First-principles data

Compound  Space group  System  Theory  Remark  Result  lab value
CuW  P4/nmm, No. 129  -  LDA  -  density of states N(E) averaged over approximately E<sub>F</sub> ± 0.2 eV 0.506 states/eV per atom; Fermi-surface average of v<sub>F</sub> 4.108 10⁵ m/s  -
C15 HfZn2  Fd-3m  -  PBEsol  -  density of states N(E) averaged over approximately E<sub>F</sub> ± 0.2 eV 1.124 states/eV per atom; Drude plasma energy ħω_p averaged over directions 3.937 eV; directionally averaged resistivity–mean free path product 9.336 10⁻¹⁶ Ω m²  -
purple gold (AuAl<sub>2</sub>)  -  under 5 GPa  LDA (VWN)  -  density of states N(E) averaged over approximately E<sub>F</sub> ± 0.2 eV 0.298 states/eV per atom; Fermi-surface average of v<sub>F</sub> 10.90 10⁵ m/s  -
B2 RhAl  Pm-3m  at 1.5 GPa  rev-vdW-DF2  -  density of states N(E) averaged over approximately E<sub>F</sub> ± 0.2 eV 0.260 states/eV per atom; Fermi-surface average of v<sub>F</sub> 5.527 10⁵ m/s  -
Mo<sub>2</sub>RuW  Fm-3m, No. 225  at the lattice parameters of TaWMo<sub>2</sub>  LDA  -  density of states N(E) averaged over approximately E<sub>F</sub> ± 0.2 eV 1.357 states/eV per atom; Fermi-surface average of v<sub>F</sub> 3.689 10⁵ m/s  -
AlB2-type niobium diboride  -  -  r2SCAN  -  density of states N(E) averaged over approximately E<sub>F</sub> ± 0.2 eV 0.327 states/eV per atom; Fermi-surface average of v<sub>F</sub> 8.532 10⁵ m/s; Voigt–Reuss–Hill shear modulus 212.2 GPa; Young's modulus (Voigt–Reuss–Hill average) 513.8 GPa; stiffness matrix element C11 610.4 GPa; stiffness matrix element C12 120.2 GPa  Young's modulus = 539 GPa (powder)
L12 Pt<sub>3</sub>Sc  -  uniaxial strain ∥ [001]: +4.5%, transverse dimensions constant  PBE  -  density of states N(E) averaged over approximately E<sub>F</sub> ± 0.2 eV 0.712 states/eV per atom; Fermi-surface average of v<sub>F</sub> 3.741 10⁵ m/s  -
Al<sub>2</sub>NP  P-4m2, No. 115  -  PBE  doubtful  density of states N(E) averaged over approximately E<sub>F</sub> ± 0.2 eV 0.083 states/eV per atom  -